First-principles data

Task: estimate the revTPSS result for Fe2O3 (R-3c).
Answer: net spin moment 0.40 μ_B/atom
In experiments on Fe2O3 (γ (cubic, spinel type), Fd-3m), the saturation moment per atom is 0.478 μB (at saturation).

Task: estimate the r2SCAN meta-GGA result for Li2PbSn (P4/mmm) (remark: doubtful: the k-mesh, or the interpolation on it, may be too coarse).
Answer: D(E) averaged from about 0.2 eV below to about 0.2 eV above E_F 0.379 states/eV per atom and mean Fermi speed 10.48 10⁵ m/s

Q: What does DFT-LDA give for TaW2Mo2 (I4/mmm)?
A: The calculated energy band gap is 0.00 eV.

Q: What does r2SCAN meta-GGA give for Mg2InGa3O8 (R-3m) (-1.6% biaxial strain in the (0001) plane) (remark: doubtful)?
A: The harmonic mean of the directional hole effective masses is 1.507 m_e.

Q: What does DFT (PBEsol) give for wurtzite GeC (P63mc) (at p = 4.5 GPa)?
A: The ε(0) is 10.8.

Task: estimate the CHGNet 0.3.0 (machine-learned potential) result for Nb2TiVO8 (Cm) (uniaxial strain ∥ [001]: +0.75%).
Answer: E_strained − E_unstrained 0.202 meV/atom and σ (uniaxial, tension positive) 0.673 GPa

Task: estimate the PET-OMAD-S+D3(BJ) (machine-learned potential) result for WMo3S8 (Pmm2).
Answer: lowest zone-centre optic mode frequency (negative when imaginary) 37.99 cm⁻¹

Task: estimate the MACE-MPA-0 (machine-learned potential) result for TiO2-II (Pbcn) (at 6 GPa).
Answer: atomic volume 10.3 Å^3/atom
Experimentally, TiO2 (P42/mnm) at ambient pressure has a volume of 10.38 Å³/atom (diffraction).

Task: estimate the DFT (PBEsol) result for TiPN3 (Amm2).
Answer: ΔH_f -0.95 eV/atom

Q: What does PBE+D3(BJ) give for Nb3VSe8 (P3m1)?
A: The cell parameter a is 3.399 Å, the c is 24.32 Å, the D_calc is 6.559 g cm⁻³, the average distance from each atom to its closest neighbor is 2.566 Å, the shortest Se–neighbor distance in the first coordination shell is 2.495 Å and the maximum distance from Se to its first-shell neighbors is 2.594 Å.

Task: estimate the revPBE+U result for AgCrTe2 (R3m) (+1% isotropic strain within the (0001) plane).
Answer: net spin moment 0.75 μ_B/atom

Q: What does PBE+SOC give for AuAg (R-3m)?
A: The D(E) averaged from about 0.2 eV below to about 0.2 eV above E_F is 0.294 states/eV per atom and the mean Fermi speed is 12.73 10⁵ m/s.